Formula & Space group & Case & Method & Remark & Highest-frequency Γ mode without LO–TO splitting [cm⁻¹] & measured \\
\hline
Pb4SSe3 & R-3m & - & PBEsol & without LO-TO splitting & 203 & - \\
Ag$_{4}$HClBr$_{2}$ & P2/m, no. 10 & - & SevenNet-0 (machine-learned potential) & without LO-TO splitting & 1334 & - \\
Sc$_{4}$PdNi$_{2}$Cu & R$\bar{3}$m, no. 166 & +4.5% shear strain between [0001] and [1-100] & r2SCAN & without LO-TO splitting & 274 & - \\
SrTiPt$_{2}$In & I$\bar{4}$m2, no. 119 & on the lattice of SrTiPt2Al & HSE06 & without LO-TO splitting & 238 & - \\
AlB2-type CrB$_{2}$ & - & +2.25% shear strain between [1-100] and [11-20] & MACE-MPA-0 (machine-learned potential) & without LO-TO splitting & 935 & - \\
Mg$_{2}$Cd$_{2}$SeS$_{3}$ & P1, no. 1 & - & PBEsol & without LO-TO splitting & 353 & - \\
Sc3CoIn2 & P4/mmm & -2.4% biaxial strain in the (110) plane & r2SCAN & without LO-TO splitting & 280 & - \\
GeSb2Te4 & R3m & - & LDA & without LO-TO splitting & 184 & GeSb2Te4 (alloy, R-3m): highest zone-centre phonon 172.5 cm⁻¹ (film, Raman scattering at 633 nm) \\
LaAuZn$_{2}$Sn & Imm2, no. 44 & - & PET-OMat-S (machine-learned potential) & without LO-TO splitting & 195 & - \\
La$_{4}$S$_{2}$TeSeH$_{4}$ & C2/m, no. 12 & +0.75% biaxial strain in the (010) plane & PBEsol & without LO-TO splitting & 1066 & - \\
NbIrCuAl & F$\bar{4}$3m, no. 216 & - & optB88-vdW & without LO-TO splitting & 264 & - \\
HfNi$_{5}$ & Cmmm, no. 65 & on the lattice of HfPd5 & r2SCAN & without LO-TO splitting & 125 & - \\
CaZnF$_{5}$ & C2/c, no. 15 & - & r2SCAN & without LO-TO splitting & 575 & - \\
KHSe & R3m & - & PET-OMAD-S (machine-learned potential) & without LO-TO splitting & 2247 & - \\
Ba$_{2}$ZrPbO$_{6}$ & Fm$\bar{3}$m, no. 225 & +1% uniaxial strain along [111] & r2SCAN & without LO-TO splitting & 744 & - \\
BaSrCaFeO$_{5}$ & Imm2, no. 44 & at 2 GPa & r2SCAN & doubtful; without LO-TO splitting & 570 & - \\
Si5C & P3m1 & - & GFN1-xTB (tight binding) & without LO-TO splitting & 636 & - \\
BaMg$_{2}$SeS$_{2}$ & Immm, no. 71 & -1.5% uniaxial strain along [001] & PBEsol & without LO-TO splitting & 309 & - \\
VF$_{5}$ & P4/n, no. 85 & at 6 GPa & SevenNet-l3i5+D3(BJ) (machine-learned potential) & without LO-TO splitting & 788 & - \\
Zn$_{5}$S$_{3}$SeTe & R3m, no. 160 & +1.5% biaxial strain in the (10-10) plane & PET-OMat-S (machine-learned potential) & without LO-TO splitting & 308 & - \\
BAl$_{3}$P$_{2}$As$_{2}$ & Pmm2, no. 25 & - & r2SCAN & without LO-TO splitting & 609 & - \\
B4P3N & Imm2 & +3% biaxial strain in the (010) plane & r2SCAN+rVV10 & without LO-TO splitting & 1030 & - \\
TiSi$_{3}$C$_{4}$ & P3m1, no. 156 & at 7.5 GPa & r2SCAN & without LO-TO splitting & 908 & - \\
Ag$_{2}$AlBSe$_{4}$ & I$\bar{4}$, no. 82 & - & PET-OMAD-S (machine-learned potential) & without LO-TO splitting & 536 & - \\
CuAl5 & P2/m & - & PET-OMat-S (machine-learned potential) & without LO-TO splitting & 339 & - \\
SrZnTeO5 & C2/c & - & HSE06 & without LO-TO splitting & 816 & - \\
HfZr$_{2}$Rh$_{6}$Ga$_{3}$ & Immm, no. 71 & at 2.5 GPa & SevenNet-0 (machine-learned potential) & without LO-TO splitting & 190 & - \\
Mg$_{2}$STe & P3m1, no. 156 & - & GAM & without LO-TO splitting & 356 & - \\
Mg$_{2}$RuGa$_{3}$ & R$\bar{3}$m, no. 166 & -1% biaxial strain in the (0001) plane & PBEsol & without LO-TO splitting & 324 & - \\
Lu$_{4}$CS$_{2}$ & Cmmm, no. 65 & - & PBEsol & without LO-TO splitting & 473 & - \\
Ba$_{3}$OSe$_{2}$ & P$\bar{3}$m1, no. 164 & - & PBEsol & without LO-TO splitting & 261 & - \\
V$_{2}$Pt & Fmmm, no. 69 & - & r2SCAN+SOC & without LO-TO splitting & 299 & - \\